[DFT-PBEsol] hexagonal Mg2RuAl [No. 194]: electronic DOS in a window of about ±0.2 eV centered on the Fermi energy = 0.490 states/eV per atom
[DFT (r2SCAN)] hexagonal UCuSn [No. 194], biaxially strained by +3% in the (0001) plane, cell otherwise fixed: electronic DOS in a window of about ±0.2 eV centered on the Fermi energy = 0.851 states/eV per atom, near-EF spin polarization = 31.08 %, largest atomic spin magnetic moment = 2.552 Bohr magnetons, E_strain = 24.17 meV/atom, mean in-plane stress σ∥ (positive = tensile) = 5.964 GPa
[WC] cubic W3Pt [No. 223], same cell size and shape as V3Pt (remark: doubtful): electronic DOS in a window of about ±0.2 eV centered on the Fermi energy = 0.794 states/eV per atom
[DFT-PBEsol] Y3Pt2Ni3 [P-62m]: electronic DOS in a window of about ±0.2 eV centered on the Fermi energy = 0.483 states/eV per atom
[rSCAN] BaAuZn2Ga [I4mm]: electronic DOS in a window of about ±0.2 eV centered on the Fermi energy = 0.493 states/eV per atom
[r²SCAN+rVV10] tetragonal F [No. 139]: electronic DOS in a window of about ±0.2 eV centered on the Fermi energy = 0.531 states/eV per atom, avg. Fermi velocity vF = 7.003 10⁵ m/s
[r²SCAN-L] MnCo3 [P63/mmc], +2% biaxial strain in the (0001) plane: electronic DOS in a window of about ±0.2 eV centered on the Fermi energy = 1.268 states/eV per atom, near-EF spin polarization = 59.89 %, largest atomic spin magnetic moment = 1.910 Bohr magnetons; vs measured: unstrained Co0.75Mn0.25 (alloy, Fm-3m): ordered moment = 0.6 μB (for Co, average moment)
[DFT-PBEsol] In2Sn7 [P-31m], -0.5% biaxial strain in the (0001) plane: electronic DOS in a window of about ±0.2 eV centered on the Fermi energy = 0.439 states/eV per atom, mean in-plane stress σ∥ (positive = tensile) = -0.651 GPa
[rSCAN] cubic LaC2 [No. 225]: electronic DOS in a window of about ±0.2 eV centered on the Fermi energy = 0.860 states/eV per atom, avg. Fermi velocity vF = 5.282 10⁵ m/s
[AM05+U] cubic PbVO3: electronic DOS in a window of about ±0.2 eV centered on the Fermi energy = 0.315 states/eV per atom, near-EF spin polarization = 100 %, largest atomic spin magnetic moment = 1.188 Bohr magnetons
[DFT-PBEsol] Cu3Co5 [Pmm2]: electronic DOS in a window of about ±0.2 eV centered on the Fermi energy = 0.938 states/eV per atom, near-EF spin polarization = -63.40 %, largest atomic spin magnetic moment = 1.606 Bohr magnetons
[DFT-PBEsol] cubic Laves phase EuRh2, biaxially strained by -1.2% in the (001) plane: electronic DOS in a window of about ±0.2 eV centered on the Fermi energy = 2.571 states/eV per atom, near-EF spin polarization = 76.30 %, largest atomic spin magnetic moment = 6.624 Bohr magnetons, E_strain = 3.012 meV/atom, mean in-plane stress σ∥ (positive = tensile) = -2.372 GPa
[DFT-PBEsol] InAlPSb [P21/m]: electronic DOS in a window of about ±0.2 eV centered on the Fermi energy = 0.294 states/eV per atom
[DFT-PBEsol] Pb2BeSSe2 [I4mm]: electronic DOS in a window of about ±0.2 eV centered on the Fermi energy = 0.113 states/eV per atom
[MS2] monoclinic Pb2SnHgSe4 [No. 10]: electronic DOS in a window of about ±0.2 eV centered on the Fermi energy = 0.121 states/eV per atom
[OFR2] cubic ZrRuMnAl [No. 216]: electronic DOS in a window of about ±0.2 eV centered on the Fermi energy = 1.104 states/eV per atom, avg. Fermi velocity vF = 1.639 10⁵ m/s, near-EF spin polarization = -91.95 %, largest atomic spin magnetic moment = 2.141 Bohr magnetons
[DFT (LDA)] cubic VPtPdCu [No. 216]: electronic DOS in a window of about ±0.2 eV centered on the Fermi energy = 1.233 states/eV per atom, avg. Fermi velocity vF = 1.967 10⁵ m/s
[DFT (LDA)] rhombohedral AgCu8 [No. 148] (remark: doubtful): electronic DOS in a window of about ±0.2 eV centered on the Fermi energy = 0.301 states/eV per atom
[DFT (r2SCAN)] tetragonal ZrTiZnGa [No. 119]: electronic DOS in a window of about ±0.2 eV centered on the Fermi energy = 0.756 states/eV per atom, avg. Fermi velocity vF = 3.273 10⁵ m/s
[DFT (LDA)] Al4Pb [P-3m1]: electronic DOS in a window of about ±0.2 eV centered on the Fermi energy = 0.448 states/eV per atom
[mBEEF] orthorhombic AuCo2Sn2 [No. 51] (remark: doubtful: the cells may be in different spin or electronic states, so their differences needn't come from the stated change): electronic DOS in a window of about ±0.2 eV centered on the Fermi energy = 0.466 states/eV per atom, near-EF spin polarization = -15.28 %, largest atomic spin magnetic moment = 1.192 Bohr magnetons
[SCAN] VB2 [R-3m], on the lattice of CrB2: electronic DOS in a window of about ±0.2 eV centered on the Fermi energy = 0.156 states/eV per atom
[SCAN+rVV10] tetragonal Zn4BiSe2Cl [No. 139]: electronic DOS in a window of about ±0.2 eV centered on the Fermi energy = 0.305 states/eV per atom
[optB86b-vdW] rhombohedral KRuO3 [No. 148] (remark: doubtful: the average over energy may be far from the value at the Fermi level itself, and can even change the other way): electronic DOS in a window of about ±0.2 eV centered on the Fermi energy = 0.492 states/eV per atom